DFT results

## HfZr2SiO8 (I-4), external pressure of 5 GPa
PET-OMAD-S (machine-learned potential) results
average volume per atom: 10 Å³ per atom

## InAlO3 (R32), ordering with R32 symmetry, 12% of pairs unlike
r²SCAN results
remark: doubtful: it includes the strain energy of another functional's geometry
formation energy per atom: -2.5 eV atom⁻¹

## BiGaSe2Te (P3m1), external pressure of 1 GPa
r2SCAN+D3(BJ) results
length of lattice vector a: 3.996 Å
lattice constant c: 28.53 Å
ρ_calc: 7.122 g/cm³
mean distance to the closest neighbouring atom: 2.790 Å
minimum first-shell coordination distance d_min of Ga: 2.575 Å
maximum first-shell bond length around gallium: 2.878 Å

## SiGe (Imm2), -1% biaxial strain in the (001) plane
Tersoff (force field) results
elastic strain energy: 2.527 meV atom⁻¹
mean biaxial stress (tension positive): -1.919 GPa

## TaTiSi2 (Cmmm)
MACE-MPA-0 (machine-learned potential) results
formation energy per atom: -0.4 eV atom⁻¹

## BaSrTi2O6 (I4mm), +2.4% biaxial strain in the (001) plane, other dimensions held
GLLB-SC results
remark: doubtful
directional harmonic mean hole mass ⟨1/mh*⟩⁻¹: 1.350 m0

## Ga3P2Sb (P3m1), same cell size and shape as In3P2Sb
GGA-PBEsol results
elastic modulus C44: 27.26 GPa
ν_VRH: 0.023
vL (polycrystal): 3.811 km/s
aggregate shear-wave velocity VS: 2.663 km/s
elastic-constant Debye temperature TD: 282.5 K

## wurtzite magnesium telluride (P63mc), external pressure of 2 GPa
PBE+D3(BJ)+SOC results
computed Eg (direct): 2.647 eV
observed: MgTe (β, wurtzite, P63mc) at ambient pressure: band gap 3.49 eV (direct)

## InGa2P3 (I-4m2), +0.75% biaxial strain in the (110) plane
PET-OMat-S (machine-learned potential) results
elastic strain energy: 0.913 meV atom⁻¹
mean biaxial stress (tension positive): 0.834 GPa

## BaCaHf2O6 (P4/mmm)
r²SCAN results
me*: 0.50 m0

## Mn3IrCu2Al6 (P2/m), at 4.5 GPa
revTPSS results
net magnetic moment μ: 0.5 μ_B/atom

## Pb2GeTe3 (P3m1)
GGA-PBEsol results
computed Eg (direct): 0.491 eV

## Sr3P4 (Fdd2)
r²SCAN results
length of lattice vector a: 14.33 Å
lattice constant b: 17.43 Å
lattice constant c: 5.860 Å
ρ_calc: 3.511 g/cm³
mean distance to the closest neighbouring atom: 2.583 Å
observed: a = 14.3, b = 17.372, c = 5.839 Å (diffraction, on the paper's own axes)

## ordered Cd0.5Zn0.5Se (P3m1)
GGA-PBEsol results
average volume per atom: 25 Å³ per atom

## WNbTe4, freestanding sheet
GGA-PBEsol results
WF: 4.8 eV

## carbon dioxide (P6222)
r²SCAN results
remark: doubtful
directional harmonic mean hole mass ⟨1/mh*⟩⁻¹: 1.736 m0